Simulation summary

We ran r2SCAN on Zr4N3 [No. 166] and found that its D(E) averaged from about 0.2 eV below to about 0.2 eV above EF is 0.526 states/eV per atom.
We ran PET-OMat-S (machine-learned potential) on Ni2CoFeMn2 [No. 156] and found that its average volume per atom is 11.7 A^3/atom.
We ran BEEF-vdW on iron(III) sulfide [No. 148] and found that its magnetic moment per atom is 0.41 Bohr magnetons per atom.
When Bi4Sc5Te [No. 139] is calculated with PBEsol, the average volume per atom is 25.9 A^3/atom.
In experiments on WC (α, P-6m2), the formation enthalpy is -9.67 kcal/mol (298.15 K). When WC [P213] is calculated with MACE-MPA-0 (machine-learned potential), the heat of formation is 0.24 eV per atom.
We ran SevenNet-0 (machine-learned potential) on Ba3Mg3In2Ga [P-62m] (+3% biaxial strain in the (11-20) plane, other dimensions held) and found that its E_strained − E_unstrained is 8.630 meV/atom and its mean in-plane stress (negative in compression) is 1.363 GPa.
We ran MACE-MPA-0 (machine-learned potential) on TaYb6O12 [No. 148] (remark: doubtful: this method may have relaxed the cell to another structure than the given one) and found that its heat of formation is -2.74 eV per atom.
When Pd2LaBaP2 [No. 164] (-3.6% isotropic strain within the (0001) plane) is calculated with PBEsol, the calculated energy band gap is 0.00 eV.
We ran HSE06 on KRbGeF6 [No. 149] and found that its calculated minimum direct band gap is 8.184 eV.
When Ge3Sn8C [P3m1] is calculated with MACE-MPA-0 (machine-learned potential), the average volume per atom is 28.9 A^3/atom.
In the lab, CO2 (Pa-3) at ambient pressure shows a volume of 14.82 Å³/atom (150 K, diffraction). When carbon dioxide phase I (at a pressure of 1 GPa) is calculated with r2SCAN+D3(BJ), the average volume per atom is 12.9 A^3/atom.
We ran AM05 on CdCuAgSiS4 [No. 82] and found that its conduction-band effective mass is 0.18 mₑ.
We ran rVV10 on hexagonal ditungsten trinitride and found that its D(E) averaged from about 0.2 eV below to about 0.2 eV above EF is 0.405 states/eV per atom.
When InAl4BAs6 [Cm] is calculated with r2SCAN+rVV10 (remark: doubtful: it includes the strain energy of another functional's geometry), the heat of formation is -0.34 eV per atom.
We ran rVV10 on Ca2CoO3Br [P4/nmm] and found that its G_VRH is 37.96 GPa, its Young's modulus E in the Hill approximation is 93.84 GPa, its elastic stiffness constant C11 is 183.4 GPa, its elastic stiffness constant C12 is 52.47 GPa, its elastic stiffness constant C13 is 27.85 GPa and its elastic stiffness constant C33 is 53.45 GPa.
We ran PBEsol on ZnAu3Sc4 [No. 123] and found that its incompressibility is 107 GPa.